At the PBE0 level, LiH (Fm-3m) (remark: of the electrons alone, at long wavelengths) shows an index of refraction of 1.99 and a refractive index anisotropy (Δn) of 0.000. Experiment gives it a refractive index of 1.9 (prism indices at 436-589 nm extrapolated to infinite wavelength).
At the PBE+D3 level, Li2TiGeO5 (P4/nmm) (remark: of the electrons alone, at long wavelengths) shows an index of refraction of 1.94 and a refractive index anisotropy (Δn) of 0.0920.
According to PBE+D3, double perovskite Ca2AlTaO6 (remark: of the electrons alone, at long wavelengths) has an index of refraction of 2.07 and a refractive index anisotropy (Δn) of 0.0171.
According to BLYP, alpha-niobium dioxide (remark: of the electrons alone, at long wavelengths) has an index of refraction of 3.48 and a refractive index anisotropy (Δn) of 0.205.
At the r2SCAN with independent particles and G0W0's gap, at long wavelengths level, rock-salt NaF (Fm-3m) (on the r2SCAN structure) shows an index of refraction of 1.29 and a refractive index anisotropy (Δn) of 0.000. Measurements on it find a refractive index of 1.328 (at 486 nm).
According to DFT-r2SCAN, magnesium tantalate (MgTa2O6) (P4_2/mnm) (after r2SCAN+rVV10 structural relaxation) (remark: of the electrons alone, at long wavelengths) has an index of refraction of 2.16 and a refractive index anisotropy (Δn) of 0.0984. When it is measured, the refractive index is 2.18 (along c, direct focusing in a polarizing microscope).
According to HSE06+D3, zincblende copper(I) bromide (remark: of the electrons alone, at long wavelengths) has an index of refraction of 2.07 and a refractive index anisotropy (Δn) of 0.000. In the lab, it shows a refractive index of 2.025 (at 10600 nm).
At the DFT-PBEsol level, rutile-type manganese(II) fluoride (structure optimized with r2SCAN+U) (remark: on the structure from r²SCAN+U, of the electrons alone, at long wavelengths) shows an index of refraction of 1.72 and a refractive index anisotropy (Δn) of 0.00368. Measurements on it find a refractive index of 1.476 (rutile, single crystal) and a size of the birefringence of 0.029 (at 632 nm).
At the r2SCAN with independent particles and G0W0's gap, at 589 nm level, rock-salt AgCl (Fm-3m) (on the r2SCAN structure) shows an index of refraction of 2.08 and a refractive index anisotropy (Δn) of 0.000. In the lab, AgCl (Fm-3m) shows a refractive index of 2.
At the PBE+D3 level, trirutile zinc tantalate (remark: of the electrons alone, at long wavelengths) shows an index of refraction of 2.36 and a refractive index anisotropy (Δn) of 0.0792.
At the r2SCAN0 level, BeAl2O4 (Pnma) (remark: of the electrons alone, at long wavelengths) shows an index of refraction of 1.69 and a refractive index anisotropy (Δn) of 0.00467. In experiments on it, the refractive index is 1.748 (chrysoberyl, natural mineral) and the size of the birefringence is 0.009 (chrysoberyl, single crystal, at 589 nm).
According to B3LYP, langasite-type STGS (remark: of the electrons alone, at long wavelengths) has an index of refraction of 1.76 and a refractive index anisotropy (Δn) of 0.0511.